trigonal Zn2NiB2F14 in P-3 | r2SCAN+rVV10 | formation enthalpy -2.58 eV atom⁻¹
cubic antiperovskite Ba3SbN | r²SCAN | formation enthalpy -1.03 eV atom⁻¹
Ni2CuAl in P-3m1 | r²SCAN | formation enthalpy -0.35 eV atom⁻¹ [experimental value: Ni2CuAl (alloy, Pm-3m): formation enthalpy -155.6 kJ/mol (high-temperature direct reaction calorimetry)]
Cs4PdTe2Cl2 in Cmmm | r2SCAN+rVV10 | formation enthalpy -1.56 eV atom⁻¹
triclinic MoCd8Hg3AsTe8Se3 in P1 | r2SCAN+rVV10 | formation enthalpy -0.32 eV atom⁻¹
triclinic CuGd3O6 in P-1 | r²SCAN | formation enthalpy -2.97 eV atom⁻¹
monoclinic Mg11Y2Sr3Li2N12 in C2/m | r²SCAN | formation enthalpy -0.95 eV atom⁻¹
monoclinic Bi4Lu2Pb2O11 in Cm | r2SCAN+U | formation enthalpy -1.97 eV atom⁻¹
orthorhombic In8NiSe6 in Pnnm | r2SCAN+rVV10 | formation enthalpy -0.48 eV atom⁻¹
orthorhombic Cu3Sc in Pmmn | r²SCAN | formation enthalpy -0.19 eV atom⁻¹
cubic Sc2ZnO4 in Fd-3m | r2SCANh | formation enthalpy -3.22 eV atom⁻¹
monoclinic In2S3 in Cc | HSE06+D3 | formation enthalpy -0.66 eV atom⁻¹ [experimental value: In2S3 (I41/amd): formation enthalpy -0.737 eV/atom (298 K)]
Co4Ni5Pt9 in Cmmm | r²SCAN | formation enthalpy -0.12 eV atom⁻¹
rhombohedral YBaS2 in R-3m | r²SCAN | formation enthalpy -2.33 eV atom⁻¹
orthorhombic PdCoGe2 in Pmc21 | r²SCAN | formation enthalpy -0.25 eV atom⁻¹
orthorhombic Ga4NbZr in Cmcm | r²SCAN | formation enthalpy -0.48 eV atom⁻¹
trigonal Ta2ZnO6 in P321 | r2SCANh | formation enthalpy -2.78 eV atom⁻¹
β-Bi2Rh | r2SCAN+rVV10 | formation enthalpy -0.21 eV atom⁻¹
Cr5B6 in Cmmm | r²SCAN | formation enthalpy -0.39 eV atom⁻¹
Al16Ti7OsO40 in Pmm2 | HSE | formation enthalpy -3.03 eV atom⁻¹
monoclinic HfLu2SrS6 in C2/m | r2SCAN+rVV10 | formation enthalpy -2.18 eV atom⁻¹
orthorhombic GaCr4B4 in Pmmn | r²SCAN | formation enthalpy -0.32 eV atom⁻¹
orthorhombic OsCaSi2 in Cmcm | r²SCAN | formation enthalpy -0.47 eV atom⁻¹
trigonal AlGa2Pd2 in P-3m1 | r²SCAN | formation enthalpy -0.64 eV atom⁻¹